Simulation summary

## hexagonal-diamond germanium (P63/mmc), ε_biax = +1.2% in the (0001) plane
rev-vdW-DF2 results
volume per atom: 24.4 Å3/atom
lab value: unstrained Ge (Fd-3m): volume = 22.63 Å³/atom (298 K, diffraction)

## SnSiO4 (P21)
rigid-ion Morse (force field) results
remark: doubtful: it relaxed to a cell whose proportions differ from the given one's by over 8%
modulus of rigidity (Hill average): 30.16 GPa
Young's modulus (Voigt–Reuss–Hill average): 62.69 GPa
polycrystalline Poisson's ratio ν (Hill average): 0.039
longitudinal sound velocity vl (polycrystalline): 3.955 km/s
transverse sound velocity vt of the polycrystalline aggregate: 2.739 km/s
Debye temperature derived from elastic moduli: 363.6 K

## Bi4Sb2Te9 (C2/m), uniaxial strain ∥ [010]: -4.5%, transverse dimensions constant
PBE+D3(BJ) results
mean nearest-neighbour (NN) spacing: 3.030 Å
shortest Te–neighbor distance in the first coordination shell: 2.973 Å
largest Te–ligand distance in the first coordination shell: 3.223 Å

## PbS (lead sulfide) (Fm-3m), lattice fixed to that of PbSe
PBEsol results
longitudinal sound velocity vl (polycrystalline): 3.252 km/s
transverse sound velocity vt of the polycrystalline aggregate: 1.968 km/s
Debye temperature derived from elastic moduli: 212.4 K
lab value: unstrained PbS (Fm-3m): transverse speed of sound = 2.049 km/s (295 K, Voigt-Reuss-Hill average of measured elastic constants), Debye temperature = 229 K (from elastic constants); unstrained PbS (galena, Fm-3m): longitudinal speed of sound = 3.77 km/s (mean value for mineral)

## La2YLuO6 (P3m1), ε_biax = -2% in the (0001) plane
PBE results
average electron effective mass: 1.67 m_0

## Heusler Ni2MnSn, ε_biax = +0.8% in the (111) plane
MACE-MPA-0 (machine-learned potential) results
volume per atom: 14.1 Å3/atom
lab value: unstrained Ni2MnSn (Fm-3m): volume = 13.85 Å³/atom (diffraction)

## C15 HfNi2
vdW-DF-cx results
calculated electronic band gap: 0.00 eV

## YAl3O6 (Pm)
PBE results
ΔEf: -3.02 eV/atom

## V2Co3Cu3 (C2/m), uniaxial strain ∥ [001]: -4.5%, transverse dimensions constant
PBEsol results
DOS near EF (about ±0.2 eV): 0.604 states/eV per atom

## LaYSc2O6 (P3m1)
LAK results
ΔEf: -3.70 eV/atom

## In3GaTe2Se2 (P3m1), -1% uniaxial strain along [1-100]
r2SCAN+D3(BJ) results
mean ε_trans: 0.266 %

## MgAg2In (Fm-3m)
vdW-DF-C09 results
B0: 80 GPa